{"formula": "AgPd", "sg": "P4/nmm, No. 129", "case": "SL with (m, n) = (2, 2)", "xc": "SG4", "electronic DOS in a window of about ±0.4 eV centered on the Fermi energy [states/eV per atom]": 0.780}
{"formula": "HfCo2In", "sg": "Immm", "xc": "DFT (PBEsol)", "electronic DOS in a window of about ±0.4 eV centered on the Fermi energy [states/eV per atom]": 0.582, "DOS spin polarization near E_F [%]": 26.23, "highest Γ-point phonon frequency of the simulation cell [cm⁻¹]": 222.0, "maximum spin magnetic moment on a single atom [Bohr magnetons]": 0.607}
{"formula": "WTi5C3N3", "sg": "P4mm, No. 99", "case": "in the HfTi5C3N3 lattice", "xc": "DFT (PBEsol)", "electronic DOS in a window of about ±0.4 eV centered on the Fermi energy [states/eV per atom]": 0.336}
{"formula": "CuAu-type NiPt", "xc": "r2SCAN+SOC", "electronic DOS in a window of about ±0.4 eV centered on the Fermi energy [states/eV per atom]": 1.087, "maximum spin magnetic moment on a single atom [Bohr magnetons]": 0.877, "maximum absolute local orbital moment [Bohr magnetons]": 0.071, "experiment": "Ni0.5Pt0.5 (alloy, Fm-3m): ordered moment = 0.28 μB (for Ni, magnetic diffuse neutron scattering)"}
{"formula": "B1-MoN", "sg": "Fm-3m", "xc": "vdW-DF-cx", "electronic DOS in a window of about ±0.4 eV centered on the Fermi energy [states/eV per atom]": 0.827, "highest Γ-point phonon frequency of the simulation cell [cm⁻¹]": 409.7}
{"formula": "Ir2ZnGa", "sg": "I4/mmm, No. 139", "xc": "r2SCAN+SOC", "electronic DOS in a window of about ±0.4 eV centered on the Fermi energy [states/eV per atom]": 0.302}
{"formula": "CrRh2Sn", "sg": "I4/mmm", "case": "+1% uniaxial strain along [110]", "xc": "HSE03", "electronic DOS in a window of about ±0.4 eV centered on the Fermi energy [states/eV per atom]": 0.379, "maximum spin magnetic moment on a single atom [Bohr magnetons]": 3.522, "strain energy E_s [meV per atom]": 1.196, "longitudinal stress in uniaxial tension (+) or compression (−) [GPa]": 2.332}
{"formula": "HfTi5C3N3", "sg": "P4mm, No. 99", "xc": "hybrid DFT (HSE06)", "electronic DOS in a window of about ±0.4 eV centered on the Fermi energy [states/eV per atom]": 0.244}